Formula & Symmetry & System & measured & Functional & Volume [Å³ per atom] \\
\hline
MnCo & P-6m2, No. 187 & - & - & r2SCAN & 10.1 \\
PdNi$_2$Tl & P4/mmm, No. 123 & - & - & r2SCAN+rVV10 & 14.2 \\
Ba$_2$AlTaO$_6$ & Fm-3m, No. 225 & - & - & SG4 & 12.5 \\
ZnCd2Se3 & I212121 & - & - & r2SCAN & 23.8 \\
In$_4$AlP$_4$Sb & Imm2, No. 44 & - & - & r2SCAN & 26.2 \\
TiAs$_2$O$_6$H$_2$ & P-3, No. 147 & - & - & SevenNet-0+D3(BJ) (machine-learned potential) & 13.1 \\
MgSn$_2$Se$_2$Te & P3m1, No. 156 & - & - & BEEF-vdW & 28.7 \\
SnPb$_3$Te$_4$ & Pm-3m, No. 221 & - & - & SG4 & 32.5 \\
MgRhZn & Amm2, No. 38 & under biaxial strain of +3% in the (100) plane & - & PBEsol & 15.0 \\
ScPb$_2$TaO$_6$ & Amm2, No. 38 & - & - & MS1 & 14.1 \\
Ge$_2$Sn$_5$C & Amm2, No. 38 & - & - & r2SCAN & 27.3 \\
InAl3P3As & Pmm2 & -0.75% biaxial strain in the (001) plane & - & r2SCAN & 22.2 \\
ZnCdAt$_4$ & I-4, No. 82 & superlattice, 1/1 stacking & - & PET-MAD-S 1.6 (machine-learned potential) & 41.9 \\
InGaPSb & Pmm2, No. 25 & +1.5% strain applied along the [100] axis & - & r2SCAN & 27.3 \\
TiNbVW & F-43m, No. 216 & P = 4.5 GPa & - & OFR2 & 15.3 \\
Rb$_2$LiIrI$_6$ & P-3m1, No. 164 & P = 2 GPa & - & r2SCAN & 34.3 \\
Al4NAs2P & R3m & - & - & r2SCAN+SOC & 18.9 \\
Sn$_5$GeSi$_3$C & Cm, No. 8 & P = 1 GPa & - & PET-MAD-S 1.6 (machine-learned potential) & 24.5 \\
GaSeF & P2$_1$/m, No. 11 & - & - & r2SCAN+D3(BJ) & 20.8 \\
Ta2VRh & P4/mmm & - & - & rSCAN & 15.7 \\
Mg$_2$CdZnO$_4$ & R-3m, No. 166 & P = 5 GPa & - & N12 & 9.9 \\
Ti$_4$Pt$_4$In$_2$BiSb & I-4, No. 82 & - & - & PBEsol & 19.8 \\
SnHfSi$_2$O$_8$ & Cmm2, No. 35 & - & - & PBEsol & 10.0 \\
La$_{10}$CuAu & I4/mmm, No. 139 & - & - & HSE06 & 34.5 \\
β-PbO2 & P42/mnm & +2.4% biaxial strain in the (100) plane & unstrained PbO2 (P42/mnm): volume 13.88 Å³/atom (diffraction) & r2SCAN & 14.2 \\
Sn3GeO8 & R-3 & - & - & rev-vdW-DF2 & 10.7 \\
zinc-blende BeSe & F-43m, No. 216 & P = 10 GPa & - & r2SCAN & 15.5 \\
TaRu$_2$Ti & Fm-3m, No. 225 & - & - & r2SCAN & 15.1 \\
SnGe$_5$C$_2$ & Cmm2, No. 35 & P = 2 GPa & - & PET-OMat-S (machine-learned potential) & 18.2 \\
SnGe & P3m1 & at 1.5 GPa & - & HSE06 & 28.2 \\
SnSiGe$_2$ & P-4m2, No. 115 & P = 2 GPa & - & r2SCAN & 24.1 \\
TaNb2N3 & P4/mmm & - & - & HSE06 & 12.6 \\